Simulation summary

## Ag9ZnAl2 (P4/mmm), Cu substituting for Ag (site 3 of 4), 1 in 18
DFT-LDA results
density of electronic states g(E) within roughly 0.4 eV on either side of the Fermi level: 0.289 states/eV per atom

## Co2FeAl (Fm-3m, cubic)
TASK results
density of electronic states g(E) within roughly 0.4 eV on either side of the Fermi level: 0.436 states/eV per atom
electron spin polarization in an energy window around EF: -22.12 %
max. atomic spin moment ms: 3.069 μB
measured: CoFe0.5Al0.5 (Pm-3m): ordered moment = 2.68 μB (film, 10 nm, for Fe, 300 K, XMCD sum rules)

## YPdAu4 (R3m), Cd substituting for Au (6-fold site), 6.25% Cd
DFT (PBEsol) results
density of electronic states g(E) within roughly 0.4 eV on either side of the Fermi level: 0.427 states/eV per atom

## Ni6Zn2C (Fm-3m, cubic), Ag atom occupying a Zn lattice site (Ag_Zn), site fraction 1/8
r2SCAN meta-GGA results
remark: doubtful
density of electronic states g(E) within roughly 0.4 eV on either side of the Fermi level: 0.591 states/eV per atom

## AgCu2Al4 (I4mm, tetragonal)
DFT-LDA results
density of electronic states g(E) within roughly 0.4 eV on either side of the Fermi level: 0.347 states/eV per atom

## Zr2Pt3Se10 (P-3m1, trigonal), neutral Pt vacancy (V_Pt) (site 2 of 2), cell size N_atoms = 45
HSE12s results
density of electronic states g(E) within roughly 0.4 eV on either side of the Fermi level: 0.108 states/eV per atom

## MgCu2SnTe4 (P-42m), neutral Cu vacancy, 32-atom cell
HISS results
density of electronic states g(E) within roughly 0.4 eV on either side of the Fermi level: 0.311 states/eV per atom

## Heusler FeCo2Ga, Pt atom occupying a Ga lattice site (Pt_Ga), site fraction 1/8
DFT (PBEsol) results
density of electronic states g(E) within roughly 0.4 eV on either side of the Fermi level: 0.551 states/eV per atom
electron spin polarization in an energy window around EF: -14.61 %
net spin magnetization integrated over the cell: 39.68 μB
max. atomic spin moment ms: 2.752 μB

## L12 PdCu3 (Pm-3m)
r2SCAN meta-GGA results
density of electronic states g(E) within roughly 0.4 eV on either side of the Fermi level: 0.359 states/eV per atom

## Ca3Pd2As4 (C2/m, monoclinic), neutral As vacancy (V_As) (next to 2 As and 1 Pd), cell size N_atoms = 36
r²SCAN+SOC results
density of electronic states g(E) within roughly 0.4 eV on either side of the Fermi level: 0.317 states/eV per atom

## D019 YAl3, Si atom occupying an Al lattice site (Si_Al), site fraction 1/18
LAK results
density of electronic states g(E) within roughly 0.4 eV on either side of the Fermi level: 0.254 states/eV per atom

## Zr3TiN4 (I4/mmm), Hf substituting for Zr (site 1 of 2), 8.33% Hf
rev-vdW-DF2 results
density of electronic states g(E) within roughly 0.4 eV on either side of the Fermi level: 0.397 states/eV per atom